Simulation summary

MgCd₃S₂Se₂ [Cmm2, no. 35] was studied in HSE06@PBE, where its theoretical band gap equals 2.14 eV.
Within SevenNet-0 (machine-learned potential), In3ScN4 [P3m1] is found to have a volume of 15.7 Å^3/atom.
VMoTa₂C₄ [R3̄m, no. 166] ((0001) plane strained biaxially by +1.5%, remaining dimensions unchanged) was studied in PBEsol, where its D(E) averaged from about 0.2 eV below to about 0.2 eV above E_F equals 0.368 states/eV per atom, its strain energy E_s equals 10.87 meV/atom and its average in-plane normal stress (+ tensile, − compressive) equals 11.20 GPa.
Within PBEsol, Re₃TiS₄Te₄ [R3m, no. 160] is found to have a theoretical band gap of 0.00 eV.
RuTiPb₂O₆ [Fm3̄m, no. 225] was studied in PBE, where its net magnetization equals 0.20 μB per atom.
Ta3NbS10 [Cm] was studied in PBEsol, where its mean radius of the first coordination shell around the sulfur site equals 2.403 Å.
Ni₅Fe₂Mn₃ [P4/mmm, no. 123] was studied in PET-OMat-S (machine-learned potential), where its lowest zone-center optical phonon frequency (negative if imaginary) equals 82.66 1/cm.
Within PBE, MgGeN₂ [P3m1, no. 156] is found to have a Hill shear modulus of 70.13 GPa, an E_VRH of 177.8 GPa, an elastic tensor component C11 of 234.3 GPa, an elastic tensor component C12 of 88.35 GPa, an elastic tensor component C13 of 59.21 GPa and an elastic tensor component C33 of 268.1 GPa.
ordered Ta₀.₅Nb₀.₅C [P6̄m2, no. 187] ((0001) plane strained biaxially by +1.6%, remaining dimensions unchanged) was studied in LDA, where its lowest zone-center optical phonon frequency (negative if imaginary) equals 204.8 1/cm.
Within PBE, SiO₂ [Ima2, no. 46] ((100) plane strained biaxially by +2.25%, remaining dimensions unchanged) is found to have a m_e* of 1.20 m0. As measured, SiO2 (amorphous) has an electron mass of 0.5 m_e (film, tunnelling effective mass, thermally grown thin oxide, Fowler-Nordheim tunnelling).
Within LAK, Hf4TiB5 [Immm] (on the lattice of Hf4TiC5) is found to have a D(E) averaged from about 0.2 eV below to about 0.2 eV above E_F of 0.463 states/eV per atom.
Sr2IrPdO6 [I4/m] (on the lattice of Sr2IrNiO6) was studied in PBE, where its mean nearest-neighbour distance equals 2.077 Å and its avg. NN distance at the Pd site (6 neighbors) equals 2.075 Å.
KYS2 [R-3m] was studied in PBEsol, where its theoretical direct gap E_g,dir equals 2.879 eV.
AlAgCu2 [P-3m1] was studied in EAM (force field), where its lowest zone-center optical phonon frequency (negative if imaginary) equals 58.95 1/cm.
zircon-type VLuO₄ [I4₁/amd, no. 141] (uniaxial [001] strain of +3%) was studied in PBE, where its directionally averaged hole effective mass (harmonic mean) equals 4.367 m0, its strain energy E_s equals 7.977 meV/atom and its uniaxial stress (+ tensile, − compressive) equals 6.236 GPa.
wurtzite CdSe [P63mc] was studied in SCAN, where its volume equals 28.7 Å^3/atom. As measured, it has a volume of 28.05 Å³/atom (diffraction).
A sheet of ZrSSe (+1% biaxial strain in its plane) was studied in HSE06@PBE (remark: doubtful), where its electron affinity equals 4.68 eV.
Within PBE, K2AgF3 [P-3m1] (remark: without LO-TO splitting) is found to have a highest phonon wavenumber at q = 0 (without LO–TO splitting) of 273 1/cm.
Within GFN1-xTB (tight binding), Si₂CGe [R3m, no. 160] (uniaxial [0001] strain of -3%) is found to have an electronic DOS g(E_F) of 0.088 states/eV per atom, a strain energy E_s of 10.57 meV/atom and a uniaxial stress (+ tensile, − compressive) of -6.863 GPa.
Within PBE, a free-standing 2D crystal of ZnPbSe₂ (both in-plane lattice constants changed by +3%) is found to have a lowest zone-center optical phonon frequency (negative if imaginary) of 19.91 1/cm.
Y₄LaN₅ [R3̄m, no. 166] ((0001) plane strained biaxially by +2%) was studied in r2SCAN, where its strain energy E_s equals 12.82 meV/atom and its average in-plane normal stress (+ tensile, − compressive) equals 6.478 GPa.
Within PET-OMat-S (machine-learned potential), FeNiCdPb [P4mm] is found to have a Hill shear modulus of 10.97 GPa, an E_VRH of 31.36 GPa, an elastic tensor component C11 of 89.43 GPa, an elastic tensor component C12 of 74.70 GPa, an elastic tensor component C13 of 66.82 GPa and an elastic tensor component C33 of 80.32 GPa.
L10 FeNi (uniaxial [001] strain of +1.6%) was studied in EAM (force field), where its strain energy E_s equals 0.659 meV/atom and its uniaxial stress (+ tensile, − compressive) equals 1.242 GPa.
Within r2SCAN, ZnSiN2 [P21/c] (at 5 GPa) is found to have a ρ of 4.780 g/cm³, a mean nearest-neighbour distance of 1.786 Å and a minimum nearest-neighbour distance for Zn of 1.950 Å.